formula	space group	case	theory	remark	result	experiment
HfZrSi2O8	P2	-	MACE-MPA-0 (machine-learned potential)	-	formation energy -3.07 eV/atom	-
Mn2Ag4GaSn	R-3m	-	GGA-PBEsol	-	calculated bandgap energy 0.00 eV	-
Li3BiO4	Pmn2_1	-	GGA-PBEsol	-	formation energy -1.53 eV/atom	-
SrCaW2O8	I-4	at 15 GPa	r2SCAN+SOC	-	mean atomic volume 12.0 Å³ per atom	-
VSn4S9Se	P3m1	-	HSE03	-	calculated bandgap energy 0.00 eV	-
Co2PtAl2	I4/mmm	-	GGA-PBE	doubtful	unit-cell parameter c 14.38 angstrom	-
Ni3CdN	Pm-3m	-	GGA-PBEsol	-	density of states within about 0.2 eV of the Fermi energy 0.635 states/eV per atom	-
K2WCl6	Fm-3m	+0.5% biaxial strain in the (001) plane	r2SCAN meta-GGA	-	calculated bandgap energy 0.00 eV	-
VTaGe2Si2	C2	-	GGA-PBEsol	-	calculated bandgap energy 0.00 eV	-
ZrMoCN	P3m1	-	PET-MAD-S 1.6 (machine-learned potential)	-	mean atomic volume 11.1 Å³ per atom	-
TiO2	P4_2/mnm	on the lattice of SnO2	GGA-PBEsol	-	calculated bandgap energy 1.46 eV	TiO2 (TiO2(B)): band gap 3.0 eV (n-type)
Ge11Sn	P3m1	-	MACE-MPA-0 (machine-learned potential)	without LO-TO splitting	ω_max(Γ) 268 cm-1	-
Mn	Im-3m	-	r2SCAN meta-GGA	-	density of states within about 0.2 eV of the Fermi energy 1.720 states/eV per atom; Fermi-surface average of vF 3.892 10⁵ m/s	-
Ti2TaMoSi4	Pmm2	-	GGA-PBE	-	calculated density 6.648 g/cc; mean distance to the closest neighbouring atom 2.622 angstrom; average Ta-site bond length (10 nearest neighbors) 2.772 angstrom	-
PtCoB2	Pmn21	-	r2SCAN+rVV10	-	density of states within about 0.2 eV of the Fermi energy 0.388 states/eV per atom	-
zinc-blende CuCl	-	+1% uniaxial strain along [001]	MACE-MPA-0 (machine-learned potential)	-	mean atomic volume 20.1 Å³ per atom	unstrained CuCl (F-43m): volume 19.90 Å³/atom (diffraction)
CdHgMg2Se4	Pmm2	-	PET-OMAD-S (machine-learned potential)	-	mean atomic volume 27.3 Å³ per atom	-
Fe2PtNi9	Cmmm	-	MACE-MPA-0 (machine-learned potential)	-	formation energy -0.07 eV/atom	-
InFe2GaO5	C2/c	-	r2SCAN meta-GGA	-	net spin moment 0.90 μ_B/atom	-
AgAlSeS	I2_12_12_1	-	LAK	-	mean atomic volume 23.9 Å³ per atom	-
Ag2TaNbO6	R3	+2% biaxial strain in the (0001) plane, other dimensions held	rev-vdW-DF2	-	calculated direct gap Eg,dir 2.204 eV	-
AuCu5Br6	P3m1	-	GFN1-xTB (tight binding)	-	mean atomic volume 25.5 Å³ per atom	-
perovskite-type Mn4C	-	-	GGA-PBEsol	doubtful	density of states within about 0.2 eV of the Fermi energy 0.797 states/eV per atom; maximum atom-resolved spin moment 3.156 μ_B	-
CdFeSTe	Pmmm	-	GGA-PBEsol	-	density of states within about 0.4 eV of the Fermi energy 0.905 states/eV per atom; maximum atom-resolved spin moment 2.943 μ_B	-